Tl2PdHgCl6 (010) (C2/m), 10.2-Å-thick slab | HSE06 | computed minimum direct band gap: 2.976 eV
BeP2 (001) (P41212), 17.0-Å-thick slab | HSEsol | computed minimum direct band gap: 2.218 eV
Ba2Y2Ge2O (100) (I4/mmm), 4.6-Å-thick slab | HSE06 | computed minimum direct band gap: 0.160 eV
Ga3Al2PSb4 (R3m), (11-20) surface, 6.4 Å film | AM05 | computed minimum direct band gap: 0.273 eV
SnSi3 (Imm2), (010) surface, 19.8 Å film, hydrogen-capped | N12-SX | computed minimum direct band gap: 1.034 eV
Cd2SnGeAs4 (I-42m), (100) surface, 8.8 Å film | HSE06 | computed minimum direct band gap: 0.338 eV
14H-PbI2 (P3m1), sheet, 2 layers | HISS | computed minimum direct band gap: 3.426 eV [lab value: PbI2 (R-3m): band gap 2.98 eV (film, 1 layer, scanning tunnelling spectroscopy)]
Pb4O2SBr2 (C2/m), (010) surface, 6.1 Å film | HSE06 | computed minimum direct band gap: 2.260 eV
Ca2PtO4 (Pbam) | HISS+SOC | computed minimum direct band gap: 4.193 eV
BeCdSe2 (I-42d) | LDA | computed minimum direct band gap: 1.599 eV
anti-B-sesquioxide-type Mg3N2 (001), 10.6-Å-thick slab | HISS | computed minimum direct band gap: 1.016 eV [lab value: bulk Mg3N2 (Ia-3): band gap 2.8 eV]
Li4SrAs2 (R-3m) | HSE06 | computed minimum direct band gap: 2.123 eV | hole effective mass (harmonic mean over directions): 0.362 m₀
TlAsSe3 (P21) | PBEsol | computed minimum direct band gap: 0.845 eV
post-perovskite MgGeO3 (110) (Cmcm), 10.8-Å-thick slab | r2SCAN+rVV10 | computed minimum direct band gap: 2.723 eV [lab value: bulk MgGeO3 (Pbca): optical gap 5.68 eV (polycrystal, 295 K, diffuse reflectance)]
AgCuIn2Se4 (100) (I-42m), 8.9-Å-thick slab | r2SCAN+D3(BJ) | computed minimum direct band gap: 0.562 eV [lab value: AgCuIn2Se4 (alloy, I-42d): band gap 1.09 eV (film, 300 K, optical transmission)]
AgAt (F-43m) | HSE06 | computed minimum direct band gap: 1.480 eV
Pb4CdS5 (I4/m), (001) surface, 8.8 Å film | HISS | computed minimum direct band gap: 2.124 eV
Sc2CS (P63/mmc), (11-20) surface, 5.1 Å film | HSE06 | computed minimum direct band gap: 1.181 eV
Mo2SSe2Te (Cm), sheet, 1 layer | rVV10 | computed minimum direct band gap: 1.287 eV
AuBiO2 (P21/m) | PBEsol | computed minimum direct band gap: 1.445 eV
CaZrO3, (010)-cut slab, ~10 Å thick, indexed on the ordered crystal's axes, outermost Ca replaced by Sr | LDA | computed minimum direct band gap: 1.482 eV
La3CuO6 (P2/m), (110) surface, 12.6 Å film | HSE06 | computed minimum direct band gap: 2.242 eV
UO3 (100) (P212121), 13.0-Å-thick slab | r2SCAN+SOC | computed minimum direct band gap: 1.724 eV [lab value: bulk UO3 (P21): band gap 2.17 eV (experimental value quoted from Idriss)]
BiAlTe3 (010) (P21/m), 4.1-Å-thick slab | r2SCAN | computed minimum direct band gap: 2.038 eV
BaCuBi (P-6m2), (11-20) surface, 11.6 Å film | HSE06 | computed minimum direct band gap: 0.514 eV
Ba2HfO4 (001) (I4/mmm), 20.0-Å-thick slab | r2SCAN (remark: doubtful: the cell, or its vacuum, may be too small for this result) | computed minimum direct band gap: 3.419 eV
Ba2HfS2Se2 (100) (I4/mmm), 12.3-Å-thick slab | r2SCAN+rVV10 | computed minimum direct band gap: 1.276 eV
SiGe (Fmmm), (010) surface, 14.3 Å film, hydrogen-capped | HSEsol | computed minimum direct band gap: 1.048 eV
LiCaBi (100) (Pnma), 3.8-Å-thick slab | HSE06 | computed minimum direct band gap: 1.383 eV
RaBe2P2 (I4/mmm), (100) surface, 7.5 Å film | HISS | computed minimum direct band gap: 1.125 eV
B4NP2As (Cm), (010) surface, 4.6 Å film | HSE06 | computed minimum direct band gap: 0.739 eV
YHOS (010) (P21/m), 5.8-Å-thick slab | LDA | computed minimum direct band gap: 2.669 eV